DFT (r2SCAN) run on lithium gallium germanide (LiGaGe) (P63mc) finished: plasmonic quality factor −ε1/ε2 at 300 nm = 0.63, R at 300 nm = 66 %, luminous transmittance in daylight (10 nm film) = 13 %
phonons alone in PBEsol, at 300 K run on FeB-type YPt (Pnma) finished: electron MFP at 300 K = 8.3 nm
DFT (r2SCAN) run on barium palladium silicide (BaPdSi3) (I4mm) finished: theoretical energy gap = 0.00 eV
r2SCAN, of the electrons alone, at long wavelengths run on KHCO2 (Imm2) finished: refr. index = 1.431, birefringence Δn = 0.165
PBEsol, with HSE06's band energies run on PbI2 (P63/mmc), carriers: electrons finished: μn from full matrix elements, maximum over axes = 16 cm²/Vs, basal-plane electron mobility = 14 cm²/Vs, mobility of electrons along the unique axis c of a uniaxial crystal = 16 cm²/Vs, weighted electron mobility μ(m*_DOS/me)^(3/2) = 18 cm²/Vs, electron transport relaxation time τe = 7 fs, n-type Seebeck coefficient magnitude predicted by that model for 10¹⁸ carriers/cm³ = 490 uV/K
PET-OMat, quasi-harmonic to first order, on a structure that the potential relaxed and DFT didn't run on Dy-Hg compound DyHg (Pm-3m) finished: αc (300 K, MLIP) = 15.7 ppm/°C
DFT (r2SCAN) run on rock-salt SrTe (Fm-3m) finished: theoretical energy gap = 2.16 eV; vs lab value: smallest direct gap = 3.6 eV (optical spectroscopy)
DFT (r2SCAN) run on SrPdZn (Pnma) finished: magnetization M = 0.00 μ_B/atom
DFT (r2SCAN) run on indium gallium oxide (In2Ga4O9) (P-3c1) finished: theoretical energy gap = 2.70 eV
Boltzmann equation in PET-MAD, on a structure that the potential relaxed and DFT didn't run on lutetium bismuth oxide (LuBiO4) (Cmmm), temperature: 300 finished: κC/(κP + κC) at 300 K (phonon BTE, ML potential) = 1 %, Γ_4ph/Γ_total of heat-carrying modes (300 K, BTE, ML potential) = 7 %, Λ at κ_cum/κL = 0.5 (MLP-based phonon BTE, 300 K) = 49.8 nm
DFT-LDA run on PbCl6 (P4/mmm) finished: 1/α at 30.4 nm (TDDFT) = 55.3 nm, 1/α at 58.4 nm (TDDFT) = 10.3 nm, reflectivity at 30.4 nm (TDDFT) = 0.23 %, reflectivity at 58.4 nm (TDDFT) = 7.4 %, absorption length ratio L_abs(30.4 nm)/L_abs(58.4 nm) = 5.4
r2SCAN+rVV10 run on potassium phosphide (KP8) (P1) finished: volume = 26.1 Å3/atom
r2SCAN+rVV10 run on sodium platinum selenide (NaPt2Se3) (R-3m) finished: static k value = 14.0
DFT (r2SCAN) run on MoTcZn (P4/nmm), no spin finished: density ρ = 9.85 g/cm^3, E_coh per atom = 4.40 eV/atom, DOS at the Fermi level = 0.841 per eV per atom
DFT (r2SCAN) run on lanthanum vanadium nitride (La3V2N6) (I4/mmm) finished: intrinsic resistivity at 300 K = 72.6 μΩ-cm
DFT (r2SCAN) run on Na4Mg5Se5Cl4 (Pmn21), spin polarisation off finished: formation energy from the elements = -1.70 eV/atom
r2SCAN+rVV10 run on Pb2CrS2Br2 (I4/mmm) finished: CBM effective mass = 0.33 m₀
DFT (r2SCAN) run on sodium niobium telluride (NaNb2Te4) (P3m1) finished: transparency bandwidth above the lowest plasmon energy = 0.52 eV, spectral bandwidth of optical hyperbolicity = 0.04 eV, C* = 11, lightness in CIE L*a*b* colour space = 69, CIE a* = -6, b* color value (+ yellow, − blue) = 9
r2SCAN+rVV10 run on cadmium tin fluoride (CdSnF4) (Aem2) finished: density ρ = 5.91 g/cm^3, ΔE vs. competing phases = 71 meV per atom, E_coh per atom = 3.81 eV/atom
DFT (r2SCAN) run on MnRuAs (Pnma) finished: density ρ = 8.52 g/cm^3, ΔE vs. competing phases = 23 meV per atom, E_coh per atom = 4.50 eV/atom, DOS at the Fermi level = 0.12 per eV per atom
the Bethe-Salpeter equation (on r2SCAN's bands) run on indium aluminum fluoride (InAlF4) (P4/mmm) finished: BSE-calculated electron–hole binding energy of the lowest-lying spin-singlet exciton = 0.887 eV, energy offset ΔE of the lowest optically bright exciton from the lowest singlet state = 0.000 meV, total oscillator strength of the lowest bright exciton = 8.08 per nm³, polarization-maximized oscillator strength of the lowest bright excitonic transition = 12.1 per nm³, exciton singlet–triplet splitting = 764.6 meV
r2SCAN+rVV10 run on α-LaB3O6 finished: formation energy from the elements = -3.02 eV/atom
DFT (r2SCAN) run on Zr3Al2 (P42/mnm) finished: density ρ = 5.31 g/cm^3, ΔE vs. competing phases = 37 meV per atom, E_coh per atom = 5.29 eV/atom, DOS at the Fermi level = 0.96 per eV per atom; vs lab value: density = 5.34 g/cm³ (X-ray density)
r2SCAN+rVV10 run on SrSiH6 (R-3) finished: formation energy from the elements = -0.30 eV/atom